Simulation summary

With r2SCAN+SOC, we obtain for neutral C$_\text{i}$ in tetragonal intermetallic Ba$_{2}$SrIn (P4mm) (pure-element reservoirs, 32-atom supercell) (remark: doubtful: it includes the strain energy of another functional's geometry) a formation energy E$_{f}$ of 0.77 eV.
With MVS, we obtain for Au$_\text{Cu}$ in monoclinic magnesium copper oxide (Mg$_{5}$CuO$_{6}$) (C2/m) (substituted fraction x = 1/4) (remark: doubtful: a missing or small moment may come from starting with too little spin, or none) a total spin magnetic moment of the cell of 2 μ_B.
Calculations on Br$_\text{Te}$ in rhombohedral Ca3 N1 Te1 (R-3m) (substituted fraction x = 1/7) with PET-MAD-S 1.6 (machine-learned potential) yield an energy of substitution of 1.07 eV.
With PET-MAD-S 1.6 (machine-learned potential), we obtain for neutral H$_\text{i}$ in monoclinic scandium palladium germanide (Sc$_{3}$Pd$_{2}$Ge$_{4}$) (C2/m) (pure-element reservoirs, 27-atom supercell) a formation energy E$_{f}$ of 0.51 eV.
With r²SCAN, we obtain for the (1 0 0) facet of orthorhombic yttrium germanide (YGe) (Pnma) (d$_{slab}$ = 3.9 Å) a WF of 2.61 eV.
Calculations on tetragonal calcium cobalt nickel germanide (CaCoNiGe$_{2}$) (I-4m2) with PET-OMat-S (machine-learned potential) yield an E$_{f}$ of -0.49 eV per atom.
Calculations on Ti$_\text{Sb}$ in a sheet of B1 O3 Sb1 (substituted fraction x = 1/6) with HSE06 yield a calculated largest gap near E$_{F}$ of 3.368 eV, a calculated HOMO-LUMO gap of 3.368 eV, a total spin magnetic moment of the cell of 1 μ_B and a max. atomic spin moment m$_{s}$ of 0.671 μ_B.
With MACE-MPA-0 (machine-learned potential), we obtain for Ru$_\text{Fe}$ in trigonal intermetallic FeIr$_{2}$ (P-3m1) (substituted fraction x = 1/9) an energy of substitution of 0.17 eV.
With r²SCAN, we obtain for Li$_\text{Zn}$ in trigonal intermetallic FeZn$_{2}$Al$_{6}$ (P31m) (substituted fraction x = 1/12) a lattice constant a of 7.104 Å, a unit cell dimension c of 3.004 Å, a doped-site bond distance d$_{avg}$, averaged over the 11 nearest neighbours of 2.741 Å and a per-atom volume change ΔV/V$_{0}$ of -0.030 %.
With HSE06, we obtain for neutral V$_\text{Al}$ in rhombohedral Al2 C5 Si2 Zr2 (R-3m) (periodic cell with 33 atoms) a density of states within about 0.4 eV of the Fermi energy of 0.193 states/eV per atom.
Calculations on a neutral Ru vacancy in NbRuGe (P-6m2) (36-atom cell) with r²SCAN yield a density of states within about 0.4 eV of the Fermi energy of 0.553 states/eV per atom.
With LDA, we obtain for monoclinic Ge1 Si2 Y6 Zn3 (C2/m) a density of states within about 0.4 eV of the Fermi energy of 0.569 states/eV per atom.
With r²SCAN, we obtain for neutral V$_\text{La}$ in tetragonal intermetallic LaTa$_{2}$Ru$_{3}$ (P4/mmm) (periodic cell with 24 atoms) a density of states within about 0.4 eV of the Fermi energy of 0.570 states/eV per atom.
Calculations on As$_\text{Au}$ in gold (substituted fraction x = 1/27) with r²SCAN yield a lattice constant a of 4.130 Å, a doped-site bond distance d$_{avg}$, averaged over the 12 nearest neighbours of 2.925 Å and a per-atom volume change ΔV/V$_{0}$ of 0.464 %.
Calculations on a thin (001)-oriented layer of intermetallic Pt$_{2}$NiCu$_{3}$ (~11 Å thick, indexed on the ordered crystal's axes, outermost Cu replaced by Ru) with PBEsol yield a WF of 5.43 eV.
With r²SCAN, we obtain for the (1 1 0) facet of tetragonal F1 H2 K2 Rb1 (I4/mmm) (d$_{slab}$ = 11.2 Å) an ionisation energy of 3.78 eV.
Calculations on monoclinic lanthanum oxyorthosilicate (P2$_{1}$/c) with HSE06 yield a lattice constant a of 9.284 Å, a cell parameter along the b axis of 7.685 Å and a unit cell dimension c of 6.977 Å. Experimentally, La2SiO5 (P21/c) has a = 9.332, b = 7.509, c = 7.033 Å (monoclinic X1, 298 K, P21/c setting, powder XRD, on the paper's own axes).
Calculations on tetragonal Ge2 Mg1 P4 Zn1 (I-4) with r²SCAN yield a modulus of rigidity (Hill average) of 43.13 GPa, an E$_{VRH}$ of 109.2 GPa, a C$_{11}$ of 118.8 GPa, a C$_{12}$ of 55.87 GPa, a C$_{13}$ of 59.81 GPa and a C$_{33}$ of 113.2 GPa.
Calculations on tetragonal titanium nickel germanide (TiNi$_{6}$Ge) (P4/mmm) with PBEsol yield a density of states within about 0.4 eV of the Fermi energy of 0.604 states/eV per atom.
Calculations on the (0 1 0) facet of orthorhombic vanadium germanide (V$_{5}$Ge) (Cmmm) (d$_{slab}$ = 12.2 Å) with HSE06 (remark: doubtful: it includes the strain energy of another functional's geometry) yield a specific surface energy of 3.27 J/m^2.
Calculations on Ag substituting for Cd (site 3 of 3) in Cd3HgSeTe3 (P1) (1 in 12) with r²SCAN yield a lattice constant a of 4.542 Å, a cell parameter along the b axis of 7.895 Å, a unit cell dimension c of 7.908 Å, a doped-site bond distance d$_{avg}$, averaged over the 4 nearest neighbours of 2.727 Å and a per-atom volume change ΔV/V$_{0}$ of -0.809 %.
Calculations on Ga$_\text{Ti}$ in A15 Ti$_{3}$Ir (substituted fraction x = 1/24) with PBEsol yield a density of states within about 0.4 eV of the Fermi energy of 1.228 states/eV per atom.
Calculations on triclinic ordered Ta$_{1.5}$Nb$_{0.5}$S$_{5}$ (P1) with PET-OMAD-S (machine-learned potential) yield a volume of 20.4 Å³/atom.
Calculations on rhombohedral indium gallium aluminum antimonide (In$_{4}$GaAl$_{3}$Sb$_{8}$) (R3m) with r²SCAN yield a lattice constant a of 8.990 Å and a unit cell dimension c of 22.06 Å.